greenockite (CdS) / PBEsol (remark: without LO-TO splitting) / highest zone-center phonon frequency 296 cm⁻¹ [measured: CdS (F-43m): highest zone-centre phonon = 246 cm⁻¹ (film, 4.1 nm, 100 K, in situ resonant Raman)]
ordered PbS₀.₅Se₀.₅ (P2/m) / PET-MAD-S 1.6 (machine-learned potential) / lowest optical phonon at the zone centre (negative if imaginary) 19.18 cm⁻¹
TiO2-II (Pbcn), -1.5% biaxial strain in the (100) plane / MACE-MPA-0 (machine-learned potential) / energy relative to the unstrained cell 4.234 meV/atom / mean in-plane stress, positive in tension -4.334 GPa
SnSiO4 (Cmmm), on the lattice of GeSiO4 / vdW-DF-cx / mean electron effective mass 0.37 electron masses
FeCdIn8 (C222) / WC / volume 24.5 Å³ per atom
PtNi₂ (I4/mmm) / PBE / net magnetic moment 0.55 μB per atom
δ2-MoN, -3% uniaxial strain along [1-100] / PET-OMAD-S (machine-learned potential) (remark: without LO-TO splitting) / highest zone-center phonon frequency 646 cm⁻¹
In3NPAs (P3m1) / PBE / formation energy 0.05 eV per atom